Simulation summary

We ran HSEsol on tetragonal RbAu2As in I4_1/amd, tetragonal and found that its computed band gap is 1.26 eV.

When orthorhombic GdIr in Cmcm, orthorhombic is calculated with r²SCAN, the computed band gap is 0.00 eV.

When cubic perovskite KZnF3 in Pm-3m is calculated with PBE, the computed band gap is 3.72 eV.

When cubic FrCsTe in F-43m, cubic is calculated with HSE06, the computed band gap is 2.36 eV.

When RbLi3BeO3 in Cmmm is calculated with HSE06, the computed band gap is 6.37 eV.

When monoclinic LiFeCl4 in P2_1/c, monoclinic is calculated with r2SCAN+U+rVV10, the computed band gap is 1.95 eV.

When tetragonal silica (SiO2) in I-4, tetragonal is calculated with PBE, the computed band gap is 5.90 eV. When SiO2 (amorphous, fused silica) is measured, the band gap is 8.9 eV.

We ran PBE on orthorhombic RbSmCdTe3 in Cmcm, orthorhombic (remark: 4f levels left out) and found that its computed band gap is 1.49 eV.

When tetragonal LiRhSn4 in I4/mcm, tetragonal is calculated with r²SCAN, the computed band gap is 0.00 eV.

When orthorhombic In3AlN4 in Pmn2_1, orthorhombic is calculated with r²SCAN, the computed band gap is 0.97 eV.

We ran HSE06 on trigonal Ba2SrF6 in P-3m1, trigonal and found that its computed band gap is 8.68 eV.

When cubic potassium thioarsenate (K3AsS4) in I-43m, cubic is calculated with GW (G0W0@r2SCAN), the computed band gap is 4.33 eV.

When tetragonal Na2PtHgBi2 in I-42d, tetragonal is calculated with HSE06, the computed band gap is 0.00 eV.

When monoclinic Li2ZnO2 in C2, monoclinic is calculated with r²SCAN, the computed band gap is 2.51 eV.

When hexagonal CsVI3 in P6_3/mmc, hexagonal is calculated with HSE06, the computed band gap is 3.71 eV.

When CrSnF8 in Cmmm is calculated with HSE06, the computed band gap is 2.62 eV.

When tetragonal Ti2B in I4/mcm, tetragonal is calculated with PBE, the computed band gap is 0.00 eV.

When tetragonal Ag2SrGeS4 in I-42m, tetragonal is calculated with r2SCAN+rVV10, the computed band gap is 0.73 eV. In experiments on Ag2SrGeS4 (I-42m), the band gap is 1.73 eV (tetragonal Ag2BaGeS4 type, powder, diffuse reflectance).

When cubic Cs2TiMoN4 in F-43m, cubic is calculated with PBE, the computed band gap is 1.23 eV.

We ran HSEsol on hexagonal CsK2Zn3As3 in P-6m2, hexagonal and found that its computed band gap is 1.11 eV.

We ran r²SCAN on hexagonal La2NiAs2 in P6_3/mmc, hexagonal and found that its computed band gap is 0.00 eV.

When cubic Rb2NiI6 in Fm-3m, cubic is calculated with HSE06, the computed band gap is 0.00 eV.

When tetragonal Li3ScIr2Sb2 in I-42d, tetragonal is calculated with r²SCAN, the computed band gap is 0.00 eV.

When CaAg4SnTe4 in P-3m1 is calculated with HSEsol, the computed band gap is 0.88 eV.

We ran HSE06 on rhombohedral samarium oxide (Sm2O3) in R-3, rhombohedral (remark: 4f levels left out) and found that its computed band gap is 5.30 eV. Experimentally, Sm2O3 (phase not stated) has a band gap of 5.0 eV.

When trigonal Sr2Mn4GeP3 in P3m1, trigonal is calculated with r²SCAN, the computed band gap is 0.00 eV.

When monoclinic In2HfI6 in P2_1/c, monoclinic is calculated with LDA, the computed band gap is 1.27 eV.

When RbMn3CrO8 in P2/m is calculated with HSE06, the computed band gap is 3.06 eV.

When triclinic Si7O2N7H3 in P1, triclinic is calculated with r²SCAN, the computed band gap is 5.98 eV.

When tetragonal KMn3O4 in I-4, tetragonal is calculated with HSE06, the computed band gap is 2.52 eV.

When Lu4B2O9 in Cm is calculated with PBE0, the computed band gap is 6.67 eV.

We ran r²SCAN on orthorhombic Cs2Mn3S4 in C222, orthorhombic and found that its computed band gap is 2.03 eV.